First-principles data

CdHgS2 in P4/mmm by DFT-PBE (remark: without LO-TO splitting) => ω_max(Γ) 237 cm-1
NaPt3Al in P6/mmm by SevenNet-0 (machine-learned potential) (remark: without LO-TO splitting) => ω_max(Γ) 386 cm-1
CdCu in No. 221 by AM05 (remark: without LO-TO splitting) => ω_max(Γ) 171 cm-1
F12GaNbRb4 in No. 164 by PET-MAD-S 1.6 (machine-learned potential) (remark: without LO-TO splitting) => ω_max(Γ) 667 cm-1
C15 CaPd2 in Fd-3m, at 3 GPa by SevenNet-l3i5 (machine-learned potential) (remark: without LO-TO splitting) => ω_max(Γ) 250 cm-1
InNPSc in No. 156, +0.75% (0001) biaxial strain by PET-OMAD-S (machine-learned potential) (remark: without LO-TO splitting) => ω_max(Γ) 468 cm-1
Zr2SiGe in Pmmm by PET-MAD-S 1.6 (machine-learned potential) (remark: without LO-TO splitting) => ω_max(Γ) 308 cm-1
pyrite-type FeTe2 in Pa-3 by DFT-PBEsol (remark: without LO-TO splitting) => ω_max(Γ) 262 cm-1
Ru2IrCuAl2 in P4/mmm by SevenNet-0 (machine-learned potential) (remark: without LO-TO splitting) => ω_max(Γ) 351 cm-1
RbO3Br in R3m by DFT-PBEsol (remark: without LO-TO splitting) => ω_max(Γ) 773 cm-1
wurtzite AlAs in P63mc, -0.75% uniaxial strain along [1-100] by DFT-PBE (remark: without LO-TO splitting) => ω_max(Γ) 351 cm-1; vs observed: unstrained AlAs (zinc blende, F-43m): highest zone-centre phonon 363 cm⁻¹ (Raman)
CdHgSeTe in No. 25 by DFT-PBEsol (remark: without LO-TO splitting) => ω_max(Γ) 171 cm-1
ordered Si0.5Ge0.5 in No. 166, (10-10) in-plane biaxial strain of +3%, no out-of-plane cell relaxation by DFT-PBE (remark: without LO-TO splitting) => ω_max(Γ) 446 cm-1; vs observed: Si0.5Ge0.5 (diamond-type random alloy, Fd-3m): highest zone-centre phonon 490 cm⁻¹ (film, 300 K, Raman scattering)
Ge2O8PbSi in No. 35 by DFT-PBEsol (remark: without LO-TO splitting) => ω_max(Γ) 805 cm-1
F6NiTi in No. 225, constrained to the NiZrF6 lattice by PET-OMat-S (machine-learned potential) (remark: without LO-TO splitting) => ω_max(Γ) 571 cm-1
AsLiO6Zr2 in No. 123 by MACE-MPA-0 (machine-learned potential) (remark: without LO-TO splitting) => ω_max(Γ) 775 cm-1
vacancy-ordered double perovskite cesium hexachlorostannate(IV), -3% (110) biaxial strain by DFT-PBE (remark: without LO-TO splitting) => ω_max(Γ) 285 cm-1; vs observed: unstrained Cs2SnCl6 (vacancy-ordered double perovskite, Fm-3m): highest zone-centre phonon 308 cm⁻¹ (powder, Raman spectroscopy)
AlCHfW in No. 160 by MACE-MPA-0 (machine-learned potential) (remark: without LO-TO splitting) => ω_max(Γ) 499 cm-1
Rh (metallic rhodium) in No. 194 by AM05 (remark: without LO-TO splitting) => ω_max(Γ) 255 cm-1
B2 PtAl in Pm-3m by DFT-PBE (remark: without LO-TO splitting) => ω_max(Γ) 210 cm-1
ScInN2 in R-3m by PET-MAD-S 1.6 (machine-learned potential) (remark: without LO-TO splitting) => ω_max(Γ) 606 cm-1
hexagonal PbPt by DFT-PBE (remark: without LO-TO splitting) => ω_max(Γ) 152 cm-1
Co2CuNi3 in No. 12 by MACE-MPA-0 (machine-learned potential) (remark: without LO-TO splitting) => ω_max(Γ) 254 cm-1
NiSi2 in Fm-3m, -1% uniaxial strain along [001] by DFT-r2SCAN (remark: without LO-TO splitting) => ω_max(Γ) 346 cm-1